Simulation summary

Ge2SbAsTe5 (P3m1); rev-vdW-DF2; atomic volume 28.8 Å³ per atom
Sn3ZrPtS7 (I4mm); MACE-MPA-0 (machine-learned potential); atomic volume 24.8 Å³ per atom
calcite-type AlBO3; MACE-MPA-0 (machine-learned potential); atomic volume 8.2 Å³ per atom; vs lab value: volume = 7.91 Å³/atom (diffraction)
hexagonal ZnSe, +1% biaxial strain in the (0001) plane; DFT (PBEsol); atomic volume 22.7 Å³ per atom; vs lab value: unstrained ZnSe (P63mc): volume = 22.39 Å³/atom (diffraction)
W3MoS4Se4 (P3m1); PBE+D3(BJ); atomic volume 18.6 Å³ per atom
Ag2TiWS6 (R3); MACE-MPA-0 (machine-learned potential); atomic volume 19.7 Å³ per atom
GeCr2SiSe6 (R3); DFT-LDA; atomic volume 20.9 Å³ per atom
Sc2GaN3 (P-3m1); LAK; atomic volume 11.0 Å³ per atom
Zr2GeSiO8 (P3), -0.75% uniaxial strain along [11-20]; CHGNet 0.3.0+D3(BJ) (machine-learned potential); atomic volume 24.0 Å³ per atom
RuBC (P6_3mc); PET-OMat-S (machine-learned potential); atomic volume 8.5 Å³ per atom
ordered Mg0.125Hg0.875O (P3m1); DFT (PBEsol); atomic volume 16.5 Å³ per atom
NbHg (Pmma); DFT (PBE); atomic volume 19.5 Å³ per atom
SrZrO2Se (P4/mmm); DFT (PBEsol); atomic volume 18.6 Å³ per atom
TiNb2N3 (P-3m1); DFT (PBEsol); atomic volume 10.1 Å³ per atom
Hf2Zr5N7 (C2/m), C2/m order with 48% unlike pairs; DFT (PBEsol); atomic volume 11.7 Å³ per atom
K4InTaCl12 (R-3m); PET-MAD-S 1.6 (machine-learned potential); atomic volume 28.8 Å³ per atom
ordered Hf0.5Ti0.5O2 (R-3m), at 10 GPa; MACE-MPA-0 (machine-learned potential); atomic volume 9.8 Å³ per atom
ScGaSi2O7 (C2); DFT (PBEsol); atomic volume 10.9 Å³ per atom
W2Mo2S7Se (P3m1), -1% biaxial strain in the (0001) plane; GFN1-xTB (tight binding) (remark: doubtful: it relaxed to a cell whose proportions differ from the given one's by over 8%); atomic volume 17.2 Å³ per atom
tetragonal BaTiO3 (P4mm); vdW-DF; atomic volume 14.0 Å³ per atom; vs lab value: volume = 12.81 Å³/atom (298 K, diffraction)
GaAl2B3N6 (Cm), -1.5% uniaxial strain along [100]; DFT (PBEsol); atomic volume 8.1 Å³ per atom
CoNiSi2 (P2_1); DFT-LDA; atomic volume 10.6 Å³ per atom
tungstenite (WS2) (P6_3/mmc); DFT-LDA; atomic volume 17.1 Å³ per atom; vs lab value: volume = 17.68 Å³/atom (diffraction)
CuH4CoO4 (P-1), +0.8% uniaxial strain along [100]; rVV10; atomic volume 8.3 Å³ per atom
Cd2HgSeTe2 (P3m1); revPBE+D3(BJ); atomic volume 31.9 Å³ per atom
HfZr2TiN4 (P2/m), +2.4% biaxial strain in the (001) plane; DFT (PBEsol); atomic volume 11.4 Å³ per atom
MgHg2SeTe2 (P3m1); DFT-LDA; atomic volume 31.5 Å³ per atom
IrAgGa6 (P-6m2), at 2 GPa; DFT (PBEsol); atomic volume 16.8 Å³ per atom
K2BiSbF12 (Cmmm), -1.5% uniaxial strain along [100]; PBE+D3(BJ); atomic volume 17.9 Å³ per atom
ordered Mg0.4Zn0.6O (R3m); SevenNet-0 (machine-learned potential); atomic volume 12.4 Å³ per atom
RuPt2NiGe4 (Pm); DFT (PBEsol); atomic volume 15.2 Å³ per atom
Mg4TeSSe2 (Pm); MACE-MPA-0 (machine-learned potential); atomic volume 27.9 Å³ per atom